orthorhombic manganese phosphide (Mn3P) (Cmcm, #63), -0.8% strain applied along the [010] axis / DFT (PBEsol) / computed band gap: 0.00 eV; vs lab value: unstrained Mn3P (I-4): band gap 0 eV (a metal, no gap)
hexagonal Zr4AuAsO2 (P-6m2, #187) / LAK / computed band gap: 0.00 eV
orthorhombic MgScNO (Pbcm, #57), under 1.5 GPa / DD-r2SCANH / computed band gap: 3.32 eV
rhombohedral intermetallic Rb2KCu3Bi2 (R-3m, #166) / DFT (r2SCAN) / computed band gap: 1.45 eV
orthorhombic calcium lutetium selenide (CaLu3Se4) (Cmmm, #65) / DFT (LDA) / computed band gap: 0.00 eV
tetragonal Hg2SnGeP4 (I-4, #82) / HSE03 / computed band gap: 0.44 eV
hexagonal intermetallic Co3Ni (P-6m2, #187) / DFT (PBEsol) / computed band gap: 0.00 eV
orthorhombic Cu4Ca2SiGeS8 (Amm2, #38) / DFT (LDA) / computed band gap: 1.44 eV
tetragonal NaLiBa2Nb4O12 (I4/mmm, #139), under 3 GPa / DFT (r2SCAN) / computed band gap: 0.00 eV
orthorhombic rubidium mercury scandium telluride (RbHg2ScTe4) (I222, #23), +0.75% [010]/[100] shear strain / GLLB-SC / computed band gap: 2.41 eV
monoclinic Bi4Te4SeS (P2/m, #10) / evGW@r2SCAN / computed band gap: 0.70 eV
Pt5CuZn4 (P4/mmm) / DFT (PBEsol) / computed band gap: 0.00 eV
hexagonal intermetallic ZnAu2Ga (P6_3/mmc, #194), constrained to the MgAu2Ga lattice / WC / computed band gap: 0.00 eV
Ca2ScSbO6 (Fm-3m) / LAK / computed band gap: 4.94 eV
D022 TaPd3 (I4/mmm, #139) / hybrid DFT (HSE06) / computed band gap: 0.00 eV
tetragonal Ca2Ti2As2OCl2 (I4/mmm, #139), (001) plane strained biaxially by +1.5% / HSEsol / computed band gap: 0.00 eV
rhombohedral chromium manganese fluoride (CrMnF6) (R-3, #148), constrained to the CrNiF6 lattice / vdW-DF-cx / computed band gap: 0.00 eV
orthorhombic manganese aluminum silicide (Mn3Al2Si) (Cmmm, #65), constrained to the Mn3Al2Ge lattice / HSEsol / computed band gap: 0.00 eV
ScMo2AlIn3 (Cmmm), Cmmm order with 50% unlike pairs / DFT (r2SCAN) / computed band gap: 0.00 eV
Ga2AlB2N5 (Imm2) / DFT (PBEsol) / computed band gap: 2.85 eV
trigonal AlBN2 (P3m1, #156) / DD-PBE0 / computed band gap: 5.82 eV
orthorhombic rhenium molybdenum sulfide (ReMo3S8) (Imm2, #44) / optB88-vdW / computed band gap: 0.00 eV
hexagonal cesium zirconium iodide (CsZrI3) (P6_3/mmc, #194), constrained to the CsTiI3 lattice / DFT (LDA) / computed band gap: 0.00 eV
trigonal tin phosphide (SnP) (P-3m1, #164) / rev-vdW-DF2 / computed band gap: 0.00 eV
Ga4NP3 (P3m1) / r2SCANh / computed band gap: 0.23 eV
tetragonal intermetallic Ni3CdAl2 (P4/mmm, #123) / hybrid DFT (HSE06) / computed band gap: 0.00 eV
Ta3Ge (I-4), -1.5% biaxial strain in the (001) plane / DFT (r2SCAN) / computed band gap: 0.00 eV; vs lab value: unstrained Ta3Ge (phase not stated): band gap 0 eV (a metal, no gap)
CIn4Cl6O (R3m), at 1 GPa / GW (G0W0@HSE06) / computed band gap: 3.69 eV
trigonal ZrMo2SiC4 (P3m1, #156) / LAK / computed band gap: 0.00 eV
orthorhombic Li2Al2SeS3 (Amm2, #38), P1 configuration, 50% heteroatomic pairs / DFT (PBEsol) (remark: doubtful: it relaxed to a cell whose proportions differ from the given one's by over 8%) / computed band gap: 0.79 eV
tetragonal intermetallic Ru3Ir2NiAl2 (P4/mmm, #123) / vdW-DF2 / computed band gap: 0.00 eV
tetragonal ZrSi5N8 (I-4, #82) / evGW0@r2SCAN / computed band gap: 4.95 eV